{"compound": "WMoGe", "space_group": "R3m", "method": "r²SCAN", "elastic Debye temperature θD [K]": 263.9}
{"compound": "AlCo2Ta", "space_group": "P4/mmm", "method": "PBEsol", "elastic Debye temperature θD [K]": 437.1}
{"compound": "AlB2N2P", "space_group": "P3m1", "system": "-3% biaxial strain in the (0001) plane", "method": "PBEsol", "elastic Debye temperature θD [K]": 796.6}
{"compound": "TiIr2W", "space_group": "P4/mmm", "method": "PBEsol", "elastic Debye temperature θD [K]": 365.4}
{"compound": "Ti2CuGa", "space_group": "I4/mmm", "method": "PBEsol", "elastic Debye temperature θD [K]": 349.6}
{"compound": "TiH2", "space_group": "I4/mmm", "system": "on the lattice of HfH2", "method": "LDA", "elastic Debye temperature θD [K]": 561.9}
{"compound": "Mo2RhPt", "space_group": "P4mm", "method": "PBEsol", "elastic Debye temperature θD [K]": 372.8}
{"compound": "GaInN2", "space_group": "R3m", "system": "+1% uniaxial strain along [0001]", "method": "PBEsol", "elastic Debye temperature θD [K]": 458.2}
{"compound": "fluorite-type lanthanum dihydride", "method": "PBEsol", "elastic Debye temperature θD [K]": 336.4, "experiment": "Debye temperature = 348 K (calorimetric, low-temperature heat capacity)"}
{"compound": "B3N2As", "space_group": "I-4m2", "method": "PBEsol", "elastic Debye temperature θD [K]": 1132}
{"compound": "CdHf2", "space_group": "I4/mmm", "method": "PBEsol", "elastic Debye temperature θD [K]": 233.4}
{"compound": "CuS2 (copper disulfide)", "space_group": "Pnnm", "method": "PBEsol", "elastic Debye temperature θD [K]": 382.6, "experiment": "CuS2 (Pa-3): Debye temperature = 388 K (calorimetric, low-temperature specific heat)"}
{"compound": "Hf", "space_group": "Fm-3m", "method": "r²SCAN", "elastic Debye temperature θD [K]": 229.5, "experiment": "Hf (P63/mmc): Debye temperature = 252 K (low-temperature value)"}
{"compound": "TiNbN2", "space_group": "P-6m2", "method": "PBEsol", "elastic Debye temperature θD [K]": 794.5}
{"compound": "B2 ScCu", "space_group": "Pm-3m", "method": "PBEsol", "elastic Debye temperature θD [K]": 369.7}
{"compound": "AgAl", "space_group": "P63/mmc", "method": "PBEsol", "elastic Debye temperature θD [K]": 280.5}